Calculated properties

* hexagonal-diamond germanium (space group P6_3/mmc, no. 194), +1.6% uniaxial strain along [11-20]: PET-OMat-S (machine-learned potential) (remark: without LO-TO splitting) highest-frequency Γ mode without LO–TO splitting 274 1/cm; vs lab value: unstrained Ge (4-layer polytype, P63/mmc): highest zone-centre phonon = 299 cm⁻¹ (powder, Raman)
* GaHO2, two-dimensional structure, on the lattice of AuHO2: DFT (PBE) (remark: without LO-TO splitting) highest-frequency Γ mode without LO–TO splitting 1789 1/cm
* Fe5Mo3 (space group Im-3m, no. 229): EAM (force field) (remark: without LO-TO splitting) highest-frequency Γ mode without LO–TO splitting 300 1/cm
* CuGaSn (space group I4mm, no. 107): PET-OMat-S (machine-learned potential) (remark: without LO-TO splitting) highest-frequency Γ mode without LO–TO splitting 135 1/cm
* titanium monosilicide (TiSi) (space group Cmmm, no. 65): WC (remark: without LO-TO splitting) highest-frequency Γ mode without LO–TO splitting 364 1/cm
* ScCuOTe (space group Pmm2): DFT (PBE) (remark: without LO-TO splitting) highest-frequency Γ mode without LO–TO splitting 399 1/cm
* B6N5P (space group R3), -2.4% biaxial strain in the (0001) plane: DFT (PBEsol) (remark: without LO-TO splitting) highest-frequency Γ mode without LO–TO splitting 1144 1/cm
* Cd6Sn2Se7Te (space group Pm): PET-OMAD-S (machine-learned potential) (remark: without LO-TO splitting) highest-frequency Γ mode without LO–TO splitting 154 1/cm
* Cd2SeTe (space group P3m1), at 8 GPa: bond-order (force field) (remark: without LO-TO splitting) highest-frequency Γ mode without LO–TO splitting 259 1/cm
* SiSn (space group Fm-3m), +0.75% biaxial strain in the (001) plane: DFT (PBE) (remark: without LO-TO splitting) highest-frequency Γ mode without LO–TO splitting 189 1/cm
* ZrSi5C6 (space group P3m1, no. 156): SevenNet-0 (machine-learned potential) (remark: without LO-TO splitting) highest-frequency Γ mode without LO–TO splitting 854 1/cm
* HfMo3N4 (space group P-3m1): SevenNet-0 (machine-learned potential) (remark: without LO-TO splitting) highest-frequency Γ mode without LO–TO splitting 710 1/cm
* Fe3Co4Pt (space group Cmmm, no. 65): EAM (force field) (remark: doubtful: it relaxed to a cell whose proportions differ from the given one's by over 8%; without LO-TO splitting) highest-frequency Γ mode without LO–TO splitting 326 1/cm
* Cd3Hg3S5Te (space group P3m1, no. 156): PET-OMat-S (machine-learned potential) (remark: without LO-TO splitting) highest-frequency Γ mode without LO–TO splitting 271 1/cm
* Mg5ZnO6 (space group Cmmm, no. 65), at 7.5 GPa: DFT (PBEsol) (remark: without LO-TO splitting) highest-frequency Γ mode without LO–TO splitting 584 1/cm
* ordered MgS0.2Se0.8 (space group I-4m2, no. 119): PET-OMAD-S (machine-learned potential) (remark: without LO-TO splitting) highest-frequency Γ mode without LO–TO splitting 349 1/cm
* Sn2CGe (space group Pmm2, no. 25): DFT-LDA (remark: without LO-TO splitting) highest-frequency Γ mode without LO–TO splitting 611 1/cm
* InGa2PBi2 (space group I-4m2, no. 119): DFT-LDA (remark: without LO-TO splitting) highest-frequency Γ mode without LO–TO splitting 293 1/cm
* Hf4CN2 (space group I4/mmm, no. 139): SevenNet-0 (machine-learned potential) (remark: without LO-TO splitting) highest-frequency Γ mode without LO–TO splitting 597 1/cm
* Sn3TiS4Se4 (space group P-3m1): PET-OMAD-S+D3(BJ) (machine-learned potential) (remark: without LO-TO splitting) highest-frequency Γ mode without LO–TO splitting 334 1/cm
* InGaAsSb (space group Pmm2, no. 25): DFT (PBEsol) (remark: without LO-TO splitting) highest-frequency Γ mode without LO–TO splitting 223 1/cm
* trigonal tellurium (space group P3_121, no. 152), -2.25% uniaxial strain along [11-20]: DFT (PBEsol) (remark: without LO-TO splitting) highest-frequency Γ mode without LO–TO splitting 125 1/cm; vs lab value: unstrained Te (P3221): highest zone-centre phonon = 141 cm⁻¹ (Raman at room temperature)
* nickel disilicide (NiSi2) (space group Fm-3m, no. 225), at 8 GPa: GFN1-xTB (tight binding) (remark: without LO-TO splitting) highest-frequency Γ mode without LO–TO splitting 247 1/cm
* NaNbSe2 (space group P6_3/mmc, no. 194): DFT (PBEsol) (remark: without LO-TO splitting) highest-frequency Γ mode without LO–TO splitting 315 1/cm
* Ag3Cu3Bi2 (space group Pmm2): PET-OMat-S (machine-learned potential) (remark: without LO-TO splitting) highest-frequency Γ mode without LO–TO splitting 175 1/cm
* h-boron nitride, +1% uniaxial strain along [1-100]: GFN1-xTB (tight binding) (remark: without LO-TO splitting) highest-frequency Γ mode without LO–TO splitting 1241 1/cm; vs lab value: unstrained BN (hexagonal, AA' stacking, P63/mmc): highest zone-centre phonon = 1366 cm⁻¹ (Raman spectroscopy)
* SnMgSe2 (space group R-3m, no. 166): PET-OMat-S (machine-learned potential) (remark: without LO-TO splitting) highest-frequency Γ mode without LO–TO splitting 220 1/cm
* TiAl2 (space group Cmmm), -1.2% uniaxial strain along [100]: PET-OMat-S (machine-learned potential) (remark: without LO-TO splitting) highest-frequency Γ mode without LO–TO splitting 350 1/cm
* Sr2OBr2 (space group Cmmm): SevenNet-0 (machine-learned potential) (remark: without LO-TO splitting) highest-frequency Γ mode without LO–TO splitting 363 1/cm
* NbP (space group I41md), +1% biaxial strain in the (001) plane: r2SCAN meta-GGA (remark: without LO-TO splitting) highest-frequency Γ mode without LO–TO splitting 387 1/cm; vs lab value: unstrained NbP (I41md): highest zone-centre phonon = 391 cm⁻¹ (single crystal, Raman at room temperature)
* ordered Sc0.5Al0.5N (space group P4/mmm, no. 123): DFT (PBE) (remark: without LO-TO splitting) highest-frequency Γ mode without LO–TO splitting 616 1/cm
* sodium iodide (NaI) (space group Fm-3m, no. 225): PBE+D3 (remark: without LO-TO splitting) highest-frequency Γ mode without LO–TO splitting 114 1/cm; vs lab value: NaI (Fm-3m): highest zone-centre phonon = 115 cm⁻¹ (film, far-infrared transmission)